A freestanding sheet of TaNbS$_{2}$Se$_{2}$ was studied in PBEsol, where its electron work function equals 5.75 eV.
hcp Ge (P63/mmc) was studied in r2SCAN (remark: doubtful), where its mean Fermi speed equals 14.28 10⁵ m/s.
silica (P6$_{2}$22, no. 180) was studied in HSE06 (remark: doubtful: it includes the strain energy of another functional's geometry), where its relative total energy (P3221 phase taken as zero) equals -0.24 meV per atom.
Mg$_{2}$ZrTiO$_{6}$ (Fm-3m, no. 225) was studied in PBEsol (remark: doubtful), where its directionally averaged hole effective mass (harmonic mean) equals 1.531 mₑ.
HfMo$_{5}$CN$_{5}$ (P3m1, no. 156) (biaxially strained by -3% in the (11-20) plane) was studied in PBEsol, where its average volume per atom equals 9.8 A^3/atom.
Within PBEsol, Cd$_{3}$Mg$_{4}$S$_{4}$Se$_{3}$ (R3m, no. 160) (biaxially strained by +1.2% in the (11-20) plane) is found to have an average volume per atom of 25.3 A^3/atom.
Within optB88-vdW, TiTaSi (Ima2) (remark: doubtful: it includes the strain energy of another functional's geometry) is found to have a formation enthalpy of -0.57 eV/atom.
When unstrained NbSe2 (P63/mmc) is measured, the volume is 21.44 Å³/atom (diffraction). 2H-niobium diselenide (biaxially strained by +0.5% in the (0001) plane) was studied in GFN1-xTB (tight binding) (remark: doubtful: it relaxed to a cell whose proportions differ from the given one's by over 8%), where its average volume per atom equals 17.6 A^3/atom.